| compound | symmetry | system | method | result | lab value |
|---|---|---|---|---|---|
| tetragonal nickel | I4/mmm, #139 | - | DFT-PBEsol | D(EF) 1.291 states/eV per atom; Fermi-surface average of vF 3.458 10⁵ m/s; degree of spin polarisation around EF -72.75 %; maximum local spin moment 0.592 μB; ΔE vs. FCC 84.24 meV/atom | Ni (Fm-3m): ordered moment = 0.6 μB (for Ni, reduced to saturation at 0 K) |
| hexagonal AgLaO₂ | P6̄m2, #187 | -4.5% biaxial strain parallel to (0001) | PBEsol+D3 | D(EF) 0.028 states/eV per atom | - |
| hexagonal BiSe₄V | P6̄m2, #187 | - | r2SCAN+rVV10 | D(EF) 0.446 states/eV per atom; degree of spin polarisation around EF 25.86 %; maximum local spin moment 1.250 μB | - |
| rhombohedral calcium digermanide | R3̄m, #166 | fixed CaSi₂ cell | DFT-PBEsol | D(EF) 0.160 states/eV per atom | - |
| hexagonal Ge₂Ir₃SiTa₃ | P6̄, #174 | - | DFT-PBE | D(EF) 0.882 states/eV per atom | - |
| Mo4HgPb | C2/m | - | DFT-PBEsol | D(EF) 0.685 states/eV per atom | - |
| FeTi2S2Se2 | C2/m | - | DFT-PBEsol | D(EF) 0.514 states/eV per atom | - |
| HfFeSe | F-43m | +2.4% uniaxial strain along [111], other dimensions held | DFT-PBE | D(EF) 0.186 states/eV per atom; Fermi-surface average of vF 2.161 10⁵ m/s; E_strain 6.641 meV/atom; uniaxial stress (tension positive) 4.891 GPa | - |
| trigonal CdGeIn₂O₄ | P3̄m1, #164 | fixed CdIn₂SnO₄ cell | PBE+D3(BJ) | D(EF) 0.259 states/eV per atom | - |
| cubic AgTi₃ | Pm3̄m, #221 | - | DFT-PBEsol | D(EF) 2.206 states/eV per atom; Fermi-surface average of vF 1.521 10⁵ m/s | - |
| hexagonal AlTaW | P6̄m2, #187 | - | DFT-PBEsol | D(EF) 0.617 states/eV per atom; Fermi-surface average of vF 4.933 10⁵ m/s | - |
| hexagonal iron ditelluride | P6₃/mmc, #194 | - | revPBE | D(EF) 0.695 states/eV per atom; degree of spin polarisation around EF -19.24 %; maximum local spin moment 1.859 μB | - |
| trigonal Ir₂Pb₂Tl | P3̄m1, #164 | uniaxial strain ε = +1.2% along [0001] | DFT-PBEsol | D(EF) 0.336 states/eV per atom; E_strain 0.496 meV/atom; uniaxial stress (tension positive) 0.684 GPa | - |
| PdNiGe2 | Pmn21 | - | DFT-PBE | D(EF) 0.298 states/eV per atom | - |
| monoclinic Ge₂NiRu | P2₁, #4 | under 4 GPa | DFT (LDA) | D(EF) 0.150 states/eV per atom | - |
| orthorhombic CoCu₅Sn₂ | Pmm2, #25 | - | BLYP | D(EF) 0.614 states/eV per atom | - |